First-principles data

Crystal; Space group; System; experiment; Functional; Remark; Result
CuIn4; C2/m; -; -; r2SCAN+rVV10; -; DOS within ~0.4 eV of EF 0.370 states/eV per atom
LaFeAl11; P-1; neutral H interstitial, 26-atom cell; -; DFT (PBEsol); -; DOS within ~0.4 eV of EF 0.448 states/eV per atom
Cr3Rh4; C2/m; Mn-for-Cr substitution (next to 5 Cr and 7 Rh), 8.33% Mn; -; DFT (PBEsol); doubtful; "DOS within ~0.4 eV of EF 1.190 states/eV per atom; spin polarization around the Fermi energy -1.52 %; M_tot per cell 0.815 μ_B; largest on-site spin moment 2.159 μ_B"
In7As5Sb2; Immm; neutral As interstitial, 28-atom cell; -; DFT (PBEsol); -; DOS within ~0.4 eV of EF 0.400 states/eV per atom
ordered Cu2Te0.5Se2.5; Pmmn; P-for-Se substitution (next to 4 Cu), 1 in 20; -; WC; -; DOS within ~0.4 eV of EF 0.562 states/eV per atom
MgLaZnIn2; I-4m2; neutral In vacancy, 25-atom cell; -; DFT (LDA); -; DOS within ~0.4 eV of EF 0.470 states/eV per atom
Hf3Ta2Ga3; P63/mcm; Si-for-Ga substitution, 1 in 12; -; DFT (PBEsol); -; DOS within ~0.4 eV of EF 0.515 states/eV per atom
AlB2-type chromium diboride; P6/mmm; -; ordered moment 0.5 μB (hexagonal C32 (AlB2-type), single crystal, for Cr, neutron scattering); DFT (LDA); -; "DOS within ~0.4 eV of EF 0.749 states/eV per atom; spin polarization around the Fermi energy 42.97 %; largest on-site spin moment 0.964 μ_B"
MoIr6Rh; P-6m2; neutral antisite Rh on the Ir sublattice (site 2 of 2), 24-atom cell; -; hybrid DFT (HSE06); -; DOS within ~0.4 eV of EF 0.793 states/eV per atom
B2 MnPd; -; Pb-for-Mn substitution, 1 in 16; -; DFT (r2SCAN); -; "DOS within ~0.4 eV of EF 0.477 states/eV per atom; spin polarization around the Fermi energy -3.76 %; M_tot per cell 4.159 μ_B; largest on-site spin moment 4.310 μ_B"
rock-salt niobium monocarbide; -; -; -; mBEEF; -; DOS within ~0.4 eV of EF 0.363 states/eV per atom
ZrRhZnIn; F-43m; neutral Rh-site vacancy, 32-atom cell; -; DFT (r2SCAN); -; DOS within ~0.4 eV of EF 0.390 states/eV per atom
hexagonal ZrO; P-62m; La substituting for Zr (6-fold site), 1 in 18; -; DFT (LDA); -; DOS within ~0.4 eV of EF 0.131 states/eV per atom
Zr4AlN2; Cmcm; -; -; DFT (LDA); -; DOS within ~0.4 eV of EF 0.428 states/eV per atom
Ni5Ge3; P63/mcm; neutral Ni-site vacancy (5-fold site), 32-atom cell; -; DFT (r2SCAN); -; DOS within ~0.4 eV of EF 0.409 states/eV per atom
Ba3Sr2Al5Sn; P-6m2; Hg-for-Al substitution (4-fold site), 1 in 20; -; r2SCAN+SOC; -; DOS within ~0.4 eV of EF 0.400 states/eV per atom
Ti4N2AsSb; P-6m2; -; -; DFT (LDA); -; DOS within ~0.4 eV of EF 0.521 states/eV per atom
Y8GaGe3Te4; R-3m; -; -; hybrid DFT (HSE06); -; DOS within ~0.4 eV of EF 0.312 states/eV per atom
2H-tantalum diselenide; P63/mmc; Zr-for-Ta substitution, 4.17% Zr; -; rVV10; doubtful: the cells may differ in a second way, such as a distortion that only some of them made, so their differences needn't come from the stated change; DOS within ~0.4 eV of EF 0.652 states/eV per atom
Hf3Pd3Zn2; P63/mcm; -; -; r2SCAN-L; doubtful: the average over energy may be far from the value at the Fermi level itself, and can even change the other way; DOS within ~0.4 eV of EF 0.629 states/eV per atom
cadmium germanium phosphide; Cm; -; -; DFT (r2SCAN); -; DOS within ~0.4 eV of EF 0.219 states/eV per atom
CaScAu4; P4/mmm; -; -; DFT (PBEsol); -; DOS within ~0.4 eV of EF 0.444 states/eV per atom
Sc2ZnAl; P4/mmm; Y-for-Sc substitution, 25% Y; -; hybrid DFT (HSE06); -; DOS within ~0.4 eV of EF 0.428 states/eV per atom
CaPtPdAl2; P4/nmm; neutral antisite Al on the Pt sublattice, 40-atom cell; -; DFT (LDA); -; DOS within ~0.4 eV of EF 0.479 states/eV per atom
Pd2Te2SeS; -; 2D form; -; rVV10; -; DOS within ~0.4 eV of EF 0.503 states/eV per atom
CaPd4Au8; C2/m; neutral Au-site vacancy (10-fold site), 26-atom cell; -; BLYP; -; DOS within ~0.4 eV of EF 0.380 states/eV per atom
Co17Sb; P-6m2; far pair; -; DFT (PBEsol); -; "DOS within ~0.4 eV of EF 1.038 states/eV per atom; spin polarization around the Fermi energy -48.37 %; largest on-site spin moment 1.674 μ_B; E_int of the pair (< 0 for attraction) 0.207 eV"
ThSi2-type YSi2; I41/amd; Ag substituting for Y, 10% Ag; -; MS0; -; DOS within ~0.4 eV of EF 0.418 states/eV per atom
Sr2AuGe3; Fmmm; Ga-for-Ge substitution (site 2 of 2), 1 in 12; -; r2SCAN+SOC; -; DOS within ~0.4 eV of EF 0.258 states/eV per atom
PuZn2; Fd-3m; W-for-Pu substitution, 1 in 8; -; HISS; -; "DOS within ~0.4 eV of EF 0.395 states/eV per atom; spin polarization around the Fermi energy 2.35 %; M_tot per cell 40.85 μ_B; largest on-site spin moment 5.338 μ_B"
TiSn2PtS8; P2/m; -; -; HSE06+D3(BJ); -; DOS within ~0.4 eV of EF 0.046 states/eV per atom
Zr2Ir3PtSi4; P-4m2; neutral Zr-site vacancy, 30-atom cell; -; DFT (PBEsol); -; DOS within ~0.4 eV of EF 0.440 states/eV per atom